DFT results

According to mBJ, tetragonal InO8P2Y (I-4m2) has a computed band gap E_g of 5.62 eV.
At the hybrid DFT (HSE06) level, orthorhombic Al9Ti2W (Fmmm) shows a computed band gap E_g of 0.00 eV.
According to DD-PBE0, Li2LuYSe4 (P2/m) (on the lattice of Li2LaYSe4) has a computed band gap E_g of 2.83 eV.
At the hybrid DFT (HSE06) level, trigonal Pt3Si2 (P-3m1) (on the lattice of Ir3Si2) shows a computed band gap E_g of 0.00 eV.
At the GW (G₀W₀@HSE06) level, trigonal CdS3TeZn3 (P3m1) shows a computed band gap E_g of 1.60 eV.
According to DFT (PBEsol), trigonal C2SiZr (P3m1) has a computed band gap E_g of 0.85 eV.
At the hybrid DFT (HSE06) level, tetragonal AgPt5Si (P4/mmm) shows a computed band gap E_g of 0.00 eV.
According to DD-RSH-CAM, trigonal hafnium molybdate (P-3m1) has a computed band gap E_g of 6.56 eV.
According to QSGW, trigonal F6InNaTi (P312) has a computed band gap E_g of 6.73 eV.
According to rVV10, monoclinic BrI2Sc (Cm) has a computed band gap E_g of 2.18 eV.
According to TASK, cubic CoNbPb (F-43m) has a computed band gap E_g of 1.17 eV.
At the hybrid DFT (HSE06) level, PbHfO3 (P21/m) shows a computed band gap E_g of 3.31 eV. In the lab, PbHfO3 (perovskite, Pbam) shows a band gap of 3.4 eV (optical measurement).
At the HSE06+D3 level, monoclinic zirconium trisulphide (P2_1/m) (+2% uniaxial strain along [100], other dimensions held) shows a computed band gap E_g of 1.96 eV. Measurements on unstrained ZrS3 (monoclinic, P21/m) find an optical gap of 2.17 eV (single crystal, optical transmission).
At the hybrid DFT (HSE06) level, orthorhombic indium orthoarsenate (Cmmm) shows a computed band gap E_g of 1.94 eV.
According to HSE12s, Rh3Al (P4/mbm) (on the lattice of Pd3Al) has a computed band gap E_g of 0.00 eV.
According to hybrid DFT (HSE06), ScInAl2N4 (C2/m) (-0.8% biaxial strain in the (100) plane) has a computed band gap E_g of 3.15 eV.
At the DFT (PBEsol) level, monoclinic BiS2Se2Tl2Y (P2/m) shows a computed band gap E_g of 0.42 eV.
At the DFT (r2SCAN) level, orthorhombic C2HfMo3N4Zr2 (Amm2) shows a computed band gap E_g of 0.00 eV.
At the B3PW91 level, Ga2Se2Te (I41md) (-0.5% uniaxial strain along [001]) shows a computed band gap E_g of 2.96 eV.
According to DFT (PBEsol), InGa4Al2Sb7 (R3m) has a computed band gap E_g of 0.00 eV.
At the HISS level, monoclinic aluminum orthoniobate (C2/m) shows a computed band gap E_g of 6.06 eV.
At the hybrid DFT (HSE06) level, monoclinic Mg6SSe2Te3 (Pm) (-2.4% biaxial strain in the (100) plane) shows a computed band gap E_g of 2.69 eV.
According to SCAN+rVV10, K2H2S (C2/c) has a computed band gap E_g of 4.18 eV.
According to hybrid DFT (HSE06), KNaTl2I4 (P2/m) (+3% uniaxial strain along [100], other dimensions held) has a computed band gap E_g of 3.58 eV.
According to HSE06+D3(BJ), Sn2TiS2Se4 (P-3m1) (-1.5% biaxial strain in the (0001) plane) has a computed band gap E_g of 0.56 eV.
At the r2SCAN+rVV10 level, stannite CZGeS shows a computed band gap E_g of 0.80 eV. Experimentally, it has a band gap of 2.25 eV (stannite, 300 K, direct).
According to hybrid DFT (HSE06), orthorhombic AgMg2Pt (Pmmm) has a computed band gap E_g of 0.00 eV.
According to hybrid DFT (HSE06), tetragonal AlBr5Cs2 (P4/mmm) has a computed band gap E_g of 3.81 eV.
At the WC level, monoclinic CaCl4Na2 (C2/m) shows a computed band gap E_g of 5.05 eV.
According to hybrid DFT (HSE06), InAl4P3Sb2 (R3m) has a computed band gap E_g of 1.16 eV.
According to DFT (PBEsol), Ga3AlPSb3 (Cm) (-2% biaxial strain in the (010) plane) has a computed band gap E_g of 0.00 eV.
At the HISS level, Na2LiN9 (C2/m) shows a computed band gap E_g of 5.73 eV.